Compound & Symmetry & System & Functional & Remark & Result & observed \\
\hline
hexagonal TiNbCAs & P6₃mc & - & LDA & - & enthalpy of formation -0.92 eV atom⁻¹ & - \\
orthorhombic FeF₄ (iron fluoride) & Cmmm & - & r²SCAN+rVV10 & not the ground state; doubtful: two programs disagree under rVV10 & volume per atom 12.0 Å³/atom & - \\
tetragonal La₂Pd₂O₅ (lanthanum palladium oxide) & P4₂/m & - & r2SCAN & - & volume per atom 14.1 Å³/atom & volume = 14.05 Å³/atom (diffraction) \\
orthorhombic Co₂C (cobalt carbide) & Pnnm & -2.25% biaxial strain in (001), no Poisson relaxation & PBEsol & - & lowest zone-centre optic mode frequency (negative when imaginary) 172.8 cm-1 & - \\